Computed values

When CsSbP$_{2}$O$_{8}$ (space group #147) (ε_[0001] = -1.6%, uniaxial) is calculated with optB88-vdW, the hole effective mass m$_{h}$* harmonically averaged over directions is 2.433 m_e, the energy relative to the unstrained structure is 0.328 meV atom⁻¹ and the tension-positive uniaxial stress is -0.636 GPa.
When intermetallic RhPtCu$_{2}$Al$_{8}$ (space group #21) is calculated with GGA-PBEsol (remark: doubtful: it includes the strain energy of another functional's geometry), the E$_{f}$ is -0.44 eV per atom.
When H$_{2}$TeO$_{3}$ (space group #1) (at 5 GPa) is calculated with r²SCAN, the average electron effective mass is 0.73 m_e.
When NbN (space group I41md) is calculated with MACE-MPA-0 (machine-learned potential), the elastic stiffness constant C$_{44}$ is 157.8 GPa, the ν$_{VRH}$ is 0.302, the polycrystalline longitudinal elastic wave velocity v$_{l}$ is 8.408 km s⁻¹, the polycrystalline shear wave velocity is 4.478 km s⁻¹ and the Debye temperature from elastic constants is 669.7 K. In experiments on NbN (hexagonal epsilon-NbN, P63/mmc), the Poisson's ratio is 0.272 (ceramic, 300 K, ultrasonic interferometry), the longitudinal speed of sound is 8.77 km/s (ceramic, 300 K, ultrasonic interferometry) and the transverse speed of sound is 4.91 km/s (ceramic, 300 K, ultrasonic interferometry). In experiments on NbN (phase not stated), the Debye temperature is 309 K.
We ran GGA-PBEsol on GaAl$_{2}$N$_{3}$ (gallium aluminum nitride) (space group #8) and found that its calculated lowest direct band-gap energy E$_{dir}$ is 3.216 eV. Experimentally, GaAl2N3 (alloy, P63mc) has a band gap of 4.87 eV (film, optical transmittance and reflectance).
When gamma′-Fe$_{3}$NiN (lattice fixed to that of Fe$_{3}$PdN) is calculated with r²SCAN, the near-Fermi-level density of states (DOS, window half-width ≈ 0.2 eV) is 0.729 states/eV per atom, the DOS spin polarization near E$_{F}$ is -81.44 % and the maximum atom-resolved spin moment is 2.856 Bohr magnetons.
When MgZn2Te3 (space group P63mc) (on the lattice of CdZn2Te3) is calculated with GGA-PBEsol (remark: without LO-TO splitting), the highest-frequency Γ mode without LO–TO splitting is 289 cm-1.
When ZrSi$_{5}$C$_{4}$Ge$_{2}$ (space group #146) is calculated with MACE-MPA-0 (machine-learned potential), the Hill-averaged shear modulus G$_{H}$ is 51.31 GPa, the E$_{VRH}$ is 134.3 GPa, the elastic stiffness constant C$_{11}$ is 184.5 GPa, the elastic stiffness constant C$_{12}$ is 95.96 GPa, the elastic stiffness constant C$_{13}$ is 65.24 GPa and the elastic stiffness constant C$_{33}$ is 232.5 GPa.